{"formula": "NiFe", "sg": "P4mm", "case": "-1.5% biaxial strain in the (001) plane, other dimensions held", "xc": "PET-OMat-S (machine-learned potential)", "total energy per atom referenced to zero strain [meV per atom]": 5.431, "mean in-plane normal stress in the tension-positive convention [GPa]": -4.496}
{"formula": "zinc-blende aluminium arsenide", "case": "+1.5% [111] uniaxial strain", "xc": "DFT (PBEsol)", "remark": "without LO-TO splitting", "highest-frequency Γ mode without LO–TO splitting [cm-1]": 351, "lab value": "unstrained AlAs (zinc blende, F-43m): highest zone-centre phonon 363 cm⁻¹ (Raman)"}
{"formula": "ThRu2", "sg": "Fd-3m", "case": "biaxially strained by +2% in the (001) plane", "xc": "DFT (PBEsol)", "computed electronic band gap [eV]": 0.0, "lab value": "unstrained ThRu2 (Fd-3m): band gap 0 eV (a metal, no gap)"}
{"formula": "cubic hafnium(IV) oxide", "sg": "Fm-3m", "case": "at a pressure of 8 GPa", "xc": "DFT (PBE)", "enthalpy difference with respect to the P42/nmc structure [meV per atom]": 22.35}
{"formula": "Ti5TaO10", "sg": "Amm2", "xc": "MACE-MPA-0 (machine-learned potential)", "cell volume per atom [Å^3/atom]": 12}
{"formula": "IrPt2NiSi4", "sg": "Pm", "case": "biaxially strained by +1% in the (010) plane", "xc": "DFT (PBEsol)", "maximum distance from Pt to its first-shell neighbors [angstrom]": 2.912, "strain perpendicular to the (010) plane [%]": -1.294}
{"formula": "LiNbNCl", "sg": "P-6m2", "case": "biaxially strained by +1.6% in the (0001) plane", "xc": "optB86b-vdW", "mean density of states in a window of roughly ±0.2 eV centred on E_F [states/eV per atom]": 0.555}
{"formula": "GaAlAs2", "sg": "P3m1", "case": "biaxially strained by +2% in the (0001) plane", "xc": "mBJ", "computed minimum direct band gap [eV]": 1.295}
{"formula": "Hg6Sn2Se7Te", "sg": "Pm", "xc": "DFT (PBEsol)", "cell volume per atom [Å^3/atom]": 24}
{"formula": "quartz (silicon(IV) oxide)", "sg": "P3121", "case": "biaxially strained by -2.4% in the (0001) plane", "xc": "PW91", "electron effective mass [m_0]": 0.62, "lab value": "SiO2 (amorphous): electron mass 0.5 m_e (film, tunnelling effective mass, thermally grown thin oxide, Fowler-Nordheim tunnelling)"}
{"formula": "Zn4S3Se", "sg": "Pm", "xc": "HSE06@PBE", "computed minimum direct band gap [eV]": 2.919}
{"formula": "PdPt3SiGe3", "sg": "Pm", "case": "biaxially strained by +0.8% in the (010) plane", "xc": "DFT (r2SCAN)", "mean density of states in a window of roughly ±0.2 eV centred on E_F [states/eV per atom]": 0.234}
{"formula": "Os2FeSn", "sg": "Fm-3m", "xc": "WC", "net magnetic moment μ [μ_B/atom]": 0.9}
{"formula": "NbW3O8", "sg": "Cmmm", "case": "+4.5% uniaxial strain along [001], other dimensions held", "xc": "PET-OMAD-S (machine-learned potential)", "remark": "doubtful: the cells may differ in a second way, such as a distortion that only some of them made, so their differences needn't come from the stated change", "total energy per atom referenced to zero strain [meV per atom]": 52.14, "σ_uniaxial (tensile > 0) [GPa]": 17.80}
{"formula": "Ag5PS4Cl2", "sg": "Amm2", "case": "+3% [001] uniaxial strain", "xc": "HSE06@PBE", "computed minimum direct band gap [eV]": 2.878}
{"formula": "Sc2In3AlN6", "sg": "Pm", "case": "-2% [100] uniaxial strain", "xc": "DFT (r2SCAN)", "maximum distance from N to its first-shell neighbors [angstrom]": 2.383, "average Poisson strain [%]": 0.511}
{"formula": "CrSBr (chromium thiobromide)", "sg": "Pmmn", "case": "spins antiparallel between neighbouring (110) planes", "xc": "DFT (PBEsol)", "remark": "doubtful: it includes the strain energy of another functional's geometry", "E − E(FM start) [meV per Cr atom]": 51.80}
{"formula": "ScAlO3 (scandium orthoaluminate)", "sg": "Cm", "xc": "DFT (PBEsol)", "shortest O–neighbor distance in the first coordination shell [angstrom]": 1.807, "maximum distance from O to its first-shell neighbors [angstrom]": 2.141}
{"formula": "VSn3S8", "sg": "P2/m", "xc": "DFT (PBEsol)", "net magnetic moment μ [μ_B/atom]": 0.1}
{"formula": "InAlSb2", "sg": "P-4m2", "xc": "revPBE", "bulk modulus [GPa]": 41}
{"formula": "Na2Mg2CS", "sg": "P4mm", "case": "biaxially strained by +0.75% in the (001) plane", "xc": "SevenNet-l3i5 (machine-learned potential)", "total energy per atom referenced to zero strain [meV per atom]": 0.477, "mean in-plane normal stress in the tension-positive convention [GPa]": 0.546}
{"formula": "BaNaP6", "sg": "Cm", "case": "+3.38% shear deformation between [001] and [010]", "xc": "DFT (PBE)", "mean density of states in a window of roughly ±0.2 eV centred on E_F [states/eV per atom]": 0.191, "total energy per atom referenced to zero strain [meV per atom]": 0.872, "shear stress component [GPa]": 0.339}
{"formula": "SiC (carborundum)", "sg": "P-6m2", "xc": "PET-OMat-S (machine-learned potential)", "energy difference ΔE with respect to the P3m1 phase [meV per atom]": 776.1}
{"formula": "MgPdGa6", "sg": "P4/mmm", "xc": "MACE-MPA-0 (machine-learned potential)", "bulk modulus [GPa]": 56}
{"formula": "SnPbSSe", "case": "2D form", "xc": "LAK", "remark": "doubtful", "computed minimum direct band gap [eV]": 1.590}
{"formula": "Mn2Fe3", "sg": "C2/m", "xc": "DFT (r2SCAN)", "net magnetic moment μ [μ_B/atom]": 1.8}
{"formula": "Y2PN", "sg": "P4/mmm", "xc": "optB88-vdW", "cell volume per atom [Å^3/atom]": 19}
{"formula": "Au7Zn", "sg": "P2/m", "xc": "DFT (PBE)", "mean density of states in a window of roughly ±0.2 eV centred on E_F [states/eV per atom]": 0.287}
{"formula": "CdZnS2", "sg": "P-4m2", "xc": "CHGNet 0.3.0 (machine-learned potential)", "cell volume per atom [Å^3/atom]": 23}
{"formula": "AlCu", "sg": "Pm-3m", "case": "at a pressure of 2 GPa", "xc": "DFT (r2SCAN)", "mean density of states in a window of roughly ±0.2 eV centred on E_F [states/eV per atom]": 0.283}
{"formula": "Sn3Si", "sg": "P3m1", "case": "-2.25% uniaxial strain along [0001]", "xc": "GFN1-xTB (tight binding)", "cell volume per atom [Å^3/atom]": 30}
{"formula": "KScHf2O6", "sg": "I-42m", "xc": "MACE-MPA-0 (machine-learned potential)", "E_f [eV/atom]": -3.3}